Ru substituting for Si in orthorhombic SiS2 (Ibam) (1 in 16) was studied in r2SCAN meta-GGA, where its cell spin magnetic moment equals 2 μB and its largest single-site spin moment (m_max) equals 1.092 μB.

Within PBEsol+DMFT, Bi substituting for Pt in rhombohedral CuPtF₆ (R3̄) (1 out of 4) is found to have a largest screened d-shell local moment in the paramagnetic phase of 0.948 μB and a max. d-shell μ_inst of 0.989 μB.

Within HSE06 hybrid DFT, the (010) surface of orthorhombic ordered Pt₃Ge₁.₅Si₀.₅ (Amm2) (thickness t = 7.0 Å) is found to have a work function Φ of 4.93 eV.

Within DFT (PBEsol), tetragonal Sc₅Pt₄Ga (P4/mmm) is found to have a DOS within ~0.4 eV of E_F of 0.613 states/eV per atom.

Co substituting for Mg in ilmenite-type MgGeO3 (R-3) (12.5% Co) was studied in r2SCAN meta-GGA, where its cell spin magnetic moment equals 3 μB and its largest single-site spin moment (m_max) equals 2.608 μB.

A sheet of GeSe (R-3m) (4 layers) was studied in r²SCAN+rVV10, where its ionisation energy equals 4.49 eV. As measured, GeSe (orthorhombic (GeS-type, Pnma)) has an ionisation energy of 5.47 eV (photoemission).

monoclinic CoOs₃Ga (Cm) was studied in r2SCAN meta-GGA, where its DOS within ~0.4 eV of E_F equals 0.957 states/eV per atom and its alloy formation enthalpy from the I4/m parent compounds Os₄Ga and Co₄Ga equals 43.10 meV/atom.

Within DFT-LDA, a (100) surface slab of CaPdBi (thickness ≈ 11 Å, indices referred to the ordered cell, Zn substituted for the outermost Bi) is found to have a DOS within ~0.2 eV of E_F of 0.444 states/eV per atom.